At the PBEsol0 level, a sheet of HfTiGe2Te8 shows an IP of 5.4 eV.
According to r2SCAN, the (10-10) surface of YAl2N3 in P-3m1 (t_film = 13.4 Å) has a calculated energy band gap of 0.6 eV.
According to PBE, the (100) surface of SrBr2 in Pnma (t_film = 11.5 Å) has a conduction band minimum below the vacuum level of 2.3 eV.
At the PBEsol level, the (010) surface of AlBN2 in Cm (t_film = 8.1 Å) shows a mean NN distance of 1.566 Å, an extent of the slab's atomic coordinates along the surface normal of 7.016 Å and a separation of the closest pair of atoms of 1.438 Å.
According to optB88-vdW, V_C⁰ (next to 6 Ta) in HfTa4C5 in C2/m (30-atom supercell, elemental reference states) (remark: doubtful: it includes the strain energy of another functional's geometry) has a formation energy of 0.8 eV.
At the PBE level, V2MnCoSb2 in R3m shows an atomic volume of 16 A^3/atom.
At the PBE+D3(BJ) level, I_Se (next to 3 Mo) in SnMoSe4 in P-6m2 (substitution level 1/16) shows a lattice parameter a of 3.520 Å, a unit cell dimension c of 12.68 Å, an average of the 3 shortest interatomic distances from the doping site of 2.777 Å and a change in average atomic volume of 2.196 %.
At the PBEsol level, the (11-20) surface of CdMnS2 in R3m (t_film = 4.1 Å) (remark: not the ground state) shows a net magnetization of 1.2 μ_B/atom.
According to PBE, Ba3Pb7Ge2 in C2/m (remark: doubtful) has a near-Fermi-level density of states (DOS, window half-width ≈ 0.4 eV) of 0.492 states/eV per atom.
According to HSEsol, Ba4Zr3TiO12 in Im-3m (remark: doubtful: it includes the strain energy of another functional's geometry) has an energy of mixing ΔE_mix (reference states: BaTiO3 and BaZrO3, both in space group Pm-3m) of 7.784 meV atom⁻¹.
At the PBEsol level, the (11-20) surface of Nb2AlC MAX phase in P63/mmc (4.6 Å film) shows a near-Fermi-level density of states (DOS, window half-width ≈ 0.2 eV) of 0.494 states/eV per atom.
At the MACE-MPA-0 (machine-learned potential) level, HfSiN2O in Cm shows an atomic volume of 14 A^3/atom.
According to PBEsol, ordered Sn0.5Ge2.5N4 in Pm has an ε∞ (isotropic average) of 5.502.
According to PBE, the (001) surface of Ni3Al4 in C2/m (t_film = 9.1 Å) has a near-Fermi-level density of states (DOS, window half-width ≈ 0.2 eV) of 0.566 states/eV per atom.
According to HSE06@PBE, the (010) surface of AlB3N2P2 in Cm (7.6 Å film) has an IP of 5.3 eV.
At the PW91 level, MnAu2Al in Fm-3m shows a near-Fermi-level density of states (DOS, window half-width ≈ 0.2 eV) of 0.398 states/eV per atom, a Fermi velocity averaged over the Fermi surface of 8.172 10⁵ m/s, a spin polarization near the Fermi level of -30.82 % and a largest atomic spin magnetic moment of 4.023 Bohr magnetons.
According to PBEsol, NbWS2Se2 in P-6m2 has a near-Fermi-level density of states (DOS, window half-width ≈ 0.4 eV) of 0.400 states/eV per atom.
At the r2SCAN+rVV10 level, rock-salt YN shows a Hill-averaged shear modulus GH of 130.7 GPa, a Young's modulus (Voigt–Reuss–Hill average) of 313.3 GPa, an elastic stiffness coefficient c11 of 345.7 GPa, an elastic stiffness coefficient c12 of 86.53 GPa, an elastic stiffness coefficient c44 of 131.5 GPa and a Hill-averaged Poisson ratio of 0.198.
At the PBEsol level, the (001) surface of GaHg in P213 (11.4 Å film) (remark: doubtful: it includes the strain energy of another functional's geometry) shows a γ_surf of 0.2 J m-2.
According to MACE-MPA-0 (machine-learned potential), Ni_Si (site 1 of 5) in ordered WGe0.25Si1.75 in Amm2 (substitution level 1/21) has a substitutional energy of 0.8 eV.
According to r2SCAN, Lu2Zn17 in R-3m has a near-Fermi-level density of states (DOS, window half-width ≈ 0.4 eV) of 0.219 states/eV per atom.
According to GLLB-SC, β-PbO in Pbcm has a calculated energy band gap of 3.8 eV. When it is measured, the band gap is 2.8 eV (massicot).
According to PBEsol, B substituting for C (site 2 of 2) in Nb4C3 in R-3m (1 in 12) has a near-Fermi-level density of states (DOS, window half-width ≈ 0.4 eV) of 0.391 states/eV per atom.
At the RPBE level, the (11-20) surface of Hg2Mg3S4Se in R3m (6.2 Å film) shows an IP of 5.4 eV.
According to r2SCAN, BeZn2S3 in P3m1 (remark: doubtful) has an effective mass of electrons of 0.24 m_e.
At the GFN1-xTB (tight binding) level, WTi3C4 in C2/m shows an atomic volume of 10 A^3/atom.
At the PBEsol level, CaGaGeH in P3m1 shows a lattice parameter a of 4.101 Å, a unit cell dimension c of 4.656 Å, a ρ of 4.491 g/cm3 and an average distance between Ca and its 3 nearest neighbours of 2.385 Å. In the lab, CaGaGeH (P3m1) shows a = 4.151, c = 4.8 Å (diffraction).
At the PBE level, ordered W0.25Mo0.75N in P-3m1 shows a near-Fermi-level density of states (DOS, window half-width ≈ 0.4 eV) of 0.413 states/eV per atom.
At the LDA level, the (110) surface of Fe2CoNi in P4/mmm (8.2 Å film) (remark: doubtful: it includes the strain energy of another functional's geometry) shows a γ_surf of 2.7 J m-2.
According to PBEsol, Y2ScInN4 in R-3m has a lowest zone-center optical phonon frequency (negative if imaginary) of 93.37 cm⁻¹.
At the MACE-MPA-0 (machine-learned potential) level, ScInO3 in R3c shows a bulk modulus of 162 GPa.
According to PBE, the (100) surface of In3Cu5O4 in P2 (t_film = 9.0 Å) has an electron work function of 3.7 eV.